First-principles data

1. CsDy(C2O4)(SO4)·H2O (#14): DFT (r2SCAN) formation energy -1.90 eV/atom
2. ordered inverse spinel Zn2TiO4: r2SCAN, Reuss's bound at 300 K Reuss bulk modulus at 300 K by r2SCAN 171.4 GPa [experimental value: Zn2TiO4 (alloy, Fd-3m): bulk modulus = 162 GPa (synchrotron XRD in a diamond-anvil cell)]
3. AgPS (#62): QSGW with the vertex band gap by QSGW with the vertex 1.20 eV, least direct gap by QSGW with the vertex 1.43 eV
4. SnNbO4 (tin niobium oxide) (#15): hybrid DFT (HSE06) calculated least direct gap 2.89 eV, calculated band gap with spin-orbit coupling 2.59 eV, density 5.99 g/cm³, energy above competing phases 64 meV/atom
5. Sr6ScAl(BO3)6 (#148): DFT (r2SCAN) electronic permittivity by r2SCAN 3.07
6. schafarzikite-type MgSb2O4: hybrid DFT (HSE06) calculated least direct gap 3.41 eV, calculated band gap with spin-orbit coupling 3.39 eV
7. L12 HfAl3 (1 1 1): DFT (r2SCAN) work function 4.40 eV
8. Ag3PSe4 (Pmn21): hybrid DFT (HSE06) calculated band gap 1.42 eV
9. Mg8Hg3MoS12 (magnesium mercury molybdenum sulfide) (#1): DFT (r2SCAN) formation energy -1.10 eV/atom
10. Mg7In8SnSe16S4 (#156), start: HSE06, carriers: holes: G0W0 from HSE06, with spin-orbit coupling where it matters, averaged at 300 K, over all directions mean hole mass by G0W0 0.85 mₑ
11. Sm2RhGe3 (samarium rhodium germanide) (#191): DFT (r2SCAN) volume 21.1 Å³/atom
12. Sc2MoO6 (scandium molybdenum oxide) (#150), ion: Cu, by: interstitial, directions: 1: a search for hops corrected in HSE06 (with a learned potential, which alone relaxed some or all structures) (remark: here with no correction for the supercell's size) migration barrier for interstitial Cu along the easiest path, by HSE06 0.418 eV
13. LiBiSi2O6 (C2/c): hybrid DFT (HSE06) calculated band gap 5.09 eV
14. Zr2MoO4(PO4)2 (Pbcn): hybrid DFT (HSE06) volume 15.8 Å³/atom
15. CuMnVO4 (copper manganese vanadium oxide) (#63): r2SCAN+U bulk modulus 121 GPa
16. beta-VTeO4: hybrid DFT (HSE06) calculated least direct gap 3.67 eV, density 4.73 g/cm³, energy above competing phases -24 meV/atom
17. intermetallic Hf20VAg3Sn12 (#162): DFT (PBEsol) magnetic moment 0.00 μB/atom
18. Dy4Hg (R-3m), elements: metals: DFT (r2SCAN) energy of the cheapest swap of two unlike atoms -1.06 eV
19. ZnSb2O4 (P42/mbc): a hybrid's calculation of manganese's light (HSE06 ΔSCF on r2SCAN+U's structure, scaled to measurement) energy of Mn²⁺'s emission 1.606 eV
20. orthorhombic perovskite CaVO3: DFT (PBEsol) formation energy -2.85 eV/atom
21. intermetallic Ba4Cu (#164): vdW-DF3-opt2 formation energy -0.03 eV/atom
22. cubic double perovskite Ba2YBiO6, gap: HSE06, wavelength: 589, thickness: 500: r2SCAN with spin-orbit coupling, by independent particles and with the shift to HSE06's gap spread of the onset of absorption between polarisations with spin-orbit coupling 0.00 eV, absorption coefficient at 589 nm with spin-orbit coupling 0 per μm, limiting solar efficiency of a film 500 nm thick with spin-orbit coupling 0.0 %, electronic permittivity by independent particles with spin-orbit coupling 4.03, Abbe number with spin-orbit coupling 29.7
23. intermetallic Pd2Cu5Al (#123): DFT (r2SCAN) volume 12.6 Å³/atom
24. rhombohedral Al4C3 (R-3m): rev-vdW-DF2 formation energy -0.18 eV/atom [experimental value: formation enthalpy = -49.5 kcal/mol (rhombohedral)]
25. intermetallic PuIn7 (#225): DFT (r2SCAN) formation energy -0.19 eV/atom
26. MoGe2 (Pnma): DFT (PBEsol) mean surface energy of the equilibrium shape 1.92 J/m², share of the equilibrium shape on its main form of face 26 %, flatness of the equilibrium shape 1.08, elongation of the equilibrium shape 1.06, sphericity of the equilibrium shape 0.96, formation energy of a 5 nm particle -0.015 eV per atom
27. Ce4Ge2Bi (#122): r2SCAN+rVV10 density 7.43 g/cm³, energy above competing phases 12 meV/atom, cohesive energy 4.90 eV/atom, states at Fermi level 0.73 per eV per atom
28. Na2Te4O9 (#2): DFT (r2SCAN) shear modulus 18 GPa, Young's modulus 44 GPa
29. alpha-ThSi2-type LaSi2 (I41/amd): DFT (r2SCAN) formation energy -0.70 eV/atom [experimental value: formation enthalpy = -44.4 kcal/mol (298 K)]
30. ordered CdTe0.75Se0.25 (#25), Na incorporated on the Cd sublattice (Na_Cd): the study of a defect (r2SCAN+rVV10, against HSE06's band edges, with one trapped carrier's self-interaction removed) defect's formation energy in mid-gap, under the growth that favours it 0.46 eV
31. Sr15Cu8MgIr8O48 (#1): DFT (r2SCAN) magnetic moment 0.00 μB/atom
32. Ba8Zr3Sb4O24 (#139): a search for surface states (r2SCAN) (remark: a learned potential puts a cut that couldn't be used 0.18 J/m² lower) calculated part of the gap that surface states fill 4.14 eV